{"formula": "Hf₂WAl₃", "sg": "No. 166", "case": "substitutional Sn impurity at the Al site (Sn_Al), 1 in 12", "xc": "r²SCAN+D3(BJ)", "density of states within about 0.4 eV of the Fermi energy [states/eV per atom]": 0.539}
{"formula": "beta-Li3TaO4", "sg": "C2/c", "xc": "HISS", "theoretical largest energy gap near the Fermi level [eV]": 7.189, "theoretical HOMO-LUMO gap [eV]": 7.189, "expt.": "smallest direct gap 4.85 eV (diffuse reflectance)"}
{"formula": "orthorhombic copper metagermanate", "case": "substitutional Ag impurity at the Ge site (Ag_Ge), 1 in 8", "xc": "rev-vdW-DF2+U", "remark": "not the ground state", "total magnetization of the cell [μB]": 5, "largest on-site spin moment [μB]": 0.688}
{"formula": "HfTe₃ (hafnium tritelluride)", "sg": "No. 11", "xc": "rev-vdW-DF2", "density of states within about 0.4 eV of the Fermi energy [states/eV per atom]": 0.349}
{"formula": "HgZn₃S₃Se", "sg": "No. 160", "case": "neutral vacant Se site (Va_Se) (next to 4 Zn), 48-atom cell, from the pure elements", "xc": "PET-OMat-S+D3(BJ) (machine-learned potential)", "E_f [eV]": 3.47}
{"formula": "MgCd2ZnO4", "sg": "Cm", "case": "neutral Zn vacancy (site 1 of 2), 32-atom cell", "xc": "r²SCAN+D3(BJ)", "total magnetization of the cell [μB]": 1.999, "largest on-site spin moment [μB]": 0.623}
{"formula": "SmZn₂Al₂", "sg": "No. 139", "case": "(100)-oriented surface, 4.1 Å film", "xc": "PBEsol", "remark": "not the ground state", "magnetic moment [μB per atom]": 1.24}
{"formula": "In7P2Sb5", "sg": "P1", "case": "Te substituting for Sb (site 5 of 5), 1 in 10", "xc": "PET-MAD-S 1.6 (machine-learned potential)", "substitution energy [eV]": -0.40}
{"formula": "Ru₃WNi₂Cu₂Al₈", "sg": "No. 69", "xc": "PBEsol", "incompressibility [GPa]": 176}
{"formula": "Ti2Ru3IrAl2", "sg": "P4/mmm", "case": "neutral Ti-on-Ru antisite (next to 8 Ti), 32-atom cell, from the pure elements", "xc": "PET-OMat-S (machine-learned potential)", "E_f [eV]": 1.78}
{"formula": "LaNi₂BiAs", "sg": "No. 129", "xc": "LDA", "remark": "doubtful", "density of states within about 0.2 eV of the Fermi energy [states/eV per atom]": 0.440}
{"formula": "NbIr", "sg": "No. 11", "case": "(001)-oriented surface, 4.9 Å film", "xc": "PBEsol", "vacuum work function [eV]": 4.36}
{"formula": "Cd₃ZnS₂Se₂", "sg": "No. 38", "xc": "HSE06", "remark": "doubtful: it includes the strain energy of another functional's geometry", "ΔEf [eV atom⁻¹]": -0.59}
{"formula": "ScFe₄P₂", "sg": "No. 136", "case": "(001)-oriented surface, 8.8 Å film", "xc": "PBEsol", "theoretical bandgap energy [eV]": 0.00}
{"formula": "Cs₃KS₂", "sg": "No. 115", "case": "substitutional Rb impurity at the Cs site (Rb_Cs) (site 2 of 3), 1 in 12", "xc": "r2SCAN", "lattice constant a [Å]": 5.647, "unit-cell parameter c [Å]": 7.980, "average bond length at the dopant site (4 nearest neighbors) [Å]": 3.461, "volumetric strain based on volume per atom [%]": -0.802}
{"formula": "Cs2TiSb2", "sg": "Ibam", "case": "neutral Sb vacancy, 30-atom cell, from the pure elements", "xc": "r2SCAN", "E_f [eV]": 2.74}
{"formula": "Sc₄GaAl₂N₇", "sg": "No. 8", "case": "neutral vacant Sc site (Va_Sc) (site 1 of 4), 28-atom cell", "xc": "HSEsol", "remark": "doubtful", "total magnetization of the cell [μB]": 0.250, "largest on-site spin moment [μB]": 0.363}
{"formula": "Ti₃Mo₂Si₃C₈", "sg": "No. 156", "case": "substitutional Ga impurity at the Si site (Ga_Si) (site 1 of 3), 16.7% Ga", "xc": "r²SCAN+SOC", "density of states within about 0.4 eV of the Fermi energy [states/eV per atom]": 0.321}
{"formula": "Ca₅MnSe₆", "sg": "No. 12", "case": "neutral native Mn interstitial (Mnᵢ), 36-atom cell", "xc": "r²SCAN+rVV10", "remark": "doubtful: the moment doesn't fit the electron count, so bands are partly filled on this k-mesh", "theoretical largest energy gap near the Fermi level [eV]": 1.216, "theoretical HOMO-LUMO gap [eV]": 0.000}
{"formula": "Ti₃Ni₅", "sg": "No. 123", "case": "(110)-oriented surface, 6.5 Å film", "xc": "r²SCAN+rVV10", "vacuum work function [eV]": 4.40}
{"formula": "YInBi2", "sg": "P4/mmm", "xc": "PBEsol", "incompressibility [GPa]": 54}
{"formula": "ScNbO₄ (scandium orthoniobate)", "sg": "No. 12", "case": "substitutional Fe impurity at the Sc site (Fe_Sc), 1 in 6", "xc": "r2SCAN", "theoretical largest energy gap near the Fermi level [eV]": 2.305, "theoretical HOMO-LUMO gap [eV]": 2.305, "expt.": "undoped ScNbO4 (monoclinic wolframite-type, P2/c): band gap 4.8 eV (powder, UV-vis diffuse reflectance)"}
{"formula": "InGeTe₃", "sg": "No. 148", "xc": "r²SCAN+D3(BJ)", "remark": "doubtful", "reciprocal of the direction-averaged inverse hole effective mass [mₑ]": 0.546}
{"formula": "Ta₃MoAs₄P₄", "sg": "No. 8", "case": "substitutional Nb impurity at the Ta site (Nb_Ta) (next to 5 As, 3 P and 3 Ta), 1 in 9", "xc": "HSE06", "substitution energy [eV]": -0.14}